Calculated properties

LaCuPdSb2 (space group #67), Sb-site Si (4-fold site), 1 out of 12 by DFT (r2SCAN) → electronic DOS in a window of about ±0.4 eV centered on the Fermi energy 0.399 states/eV per atom
Ti5NbZn6 (space group #71) by DFT (r2SCAN) → electronic DOS in a window of about ±0.4 eV centered on the Fermi energy 0.579 states/eV per atom, spin polarization around the Fermi energy 5.14 %, largest local spin magnetic moment μ_spin 0.850 Bohr magnetons
Hf2GeAs3 (space group #115), neutral missing Ge atom, 24 atoms per supercell by OFR2 → electronic DOS in a window of about ±0.4 eV centered on the Fermi energy 0.314 states/eV per atom
WC-type TaN, Ta-site Ti, 1 out of 18 by DFT (r2SCAN) → electronic DOS in a window of about ±0.4 eV centered on the Fermi energy 0.221 states/eV per atom
In3Se2S2 (space group #160), neutral missing In atom (site 2 of 4), 28 atoms per supercell by DFT (LDA) → electronic DOS in a window of about ±0.4 eV centered on the Fermi energy 0.153 states/eV per atom
ScZrSnC (space group P-3m1), Nb substituting for Sc, 1 in 8 by hybrid DFT (HSE06) (remark: doubtful: the average over energy may be far from the value at the Fermi level itself, and can even change the other way) → electronic DOS in a window of about ±0.4 eV centered on the Fermi energy 0.340 states/eV per atom
Y3Zn2Ga4 (space group #12), Y-site Hf (site 2 of 2), 1 out of 9 by hybrid DFT (HSE06) → electronic DOS in a window of about ±0.4 eV centered on the Fermi energy 0.373 states/eV per atom
Ti2PtPdGa2 (space group #187), Ga-site Hg (next to 3 Pd, 2 Pt and 6 Ti), 25% Hg doping by SCAN+rVV10 → electronic DOS in a window of about ±0.4 eV centered on the Fermi energy 0.584 states/eV per atom
InBi2Te4 (space group #166), neutral missing Te atom (3-fold site), 28 atoms per supercell by HSE06+D3(BJ) → electronic DOS in a window of about ±0.4 eV centered on the Fermi energy 0.283 states/eV per atom
Pd5SnSi (space group #123), neutral missing Sn atom, 28 atoms per supercell by optB88-vdW → electronic DOS in a window of about ±0.4 eV centered on the Fermi energy 0.400 states/eV per atom
Ti4N3 (space group #65), neutral Ti self-interstitial, 28 atoms per supercell by DFT (PBEsol) → electronic DOS in a window of about ±0.4 eV centered on the Fermi energy 0.483 states/eV per atom
SrAl3Si (space group I4mm), Sb substituting for Si, 1 in 5 by hybrid DFT (HSE06) → electronic DOS in a window of about ±0.4 eV centered on the Fermi energy 0.346 states/eV per atom
Sc2AsSe (space group #123), neutral missing Se atom, 32 atoms per supercell by hybrid DFT (HSE06) → electronic DOS in a window of about ±0.4 eV centered on the Fermi energy 0.329 states/eV per atom
MnGa4 (space group R-3m) by hybrid DFT (HSE06) → electronic DOS in a window of about ±0.4 eV centered on the Fermi energy 0.200 states/eV per atom, largest local spin magnetic moment μ_spin 2.625 Bohr magnetons; vs measured: MnGa4 (cubic PtHg4 type, Im-3m): ordered moment = 0.8 μB (for Mn, 1.5 K, neutron powder diffraction)
CrIr2Rh (space group #40), Rh-site Pd, 1 out of 8 by DFT (PBEsol) → electronic DOS in a window of about ±0.4 eV centered on the Fermi energy 0.914 states/eV per atom, spin polarization around the Fermi energy 17.72 %, M_tot per cell 3.338 Bohr magnetons, largest local spin magnetic moment μ_spin 0.754 Bohr magnetons
V2MoSi (space group #131), vanadium-site Hf, 1 out of 16 by r²SCAN+rVV10 (remark: doubtful: the average over energy may be far from the value at the Fermi level itself, and can even change the other way) → electronic DOS in a window of about ±0.4 eV centered on the Fermi energy 0.770 states/eV per atom
Mn2FePtNi4 (space group #65) by PBEsol+SOC → electronic DOS in a window of about ±0.4 eV centered on the Fermi energy 0.966 states/eV per atom, largest local spin magnetic moment μ_spin 3.415 Bohr magnetons, largest single-atom μ_orb (magnitude) 0.067 Bohr magnetons
YZr4N4 (space group #87), N-site C, 1 out of 16 by SOGGA11 → electronic DOS in a window of about ±0.4 eV centered on the Fermi energy 0.344 states/eV per atom
Ti2NbZn (space group P4/mmm), neutral Ti vacancy, 32-atom cell by DFT (PBEsol) → electronic DOS in a window of about ±0.4 eV centered on the Fermi energy 1.070 states/eV per atom
Au3Ag7Zn (space group #143), neutral Au self-interstitial, 33 atoms per supercell by hybrid DFT (HSE06) (remark: doubtful) → electronic DOS in a window of about ±0.4 eV centered on the Fermi energy 0.211 states/eV per atom
PdAl2 (space group #225) by r²SCAN-L → electronic DOS in a window of about ±0.4 eV centered on the Fermi energy 0.390 states/eV per atom
Sc4GeAs2Se (space group #10), Sc-site Ti (next to 3 As, 1 Ge and 2 Se), 6.25% Ti doping by hybrid DFT (HSE06) → electronic DOS in a window of about ±0.4 eV centered on the Fermi energy 0.172 states/eV per atom
YPd9In2 (space group #123), Pd-site Ni (site 4 of 4), 1 out of 18 by SOGGA → electronic DOS in a window of about ±0.4 eV centered on the Fermi energy 0.781 states/eV per atom, spin polarization around the Fermi energy -9.67 %, M_tot per cell 0.846 Bohr magnetons, largest local spin magnetic moment μ_spin 0.448 Bohr magnetons
Co2PtTe4 (space group Fd-3m), neutral Pt-on-Co antisite, 28-atom cell by DFT (PBEsol) → electronic DOS in a window of about ±0.4 eV centered on the Fermi energy 0.379 states/eV per atom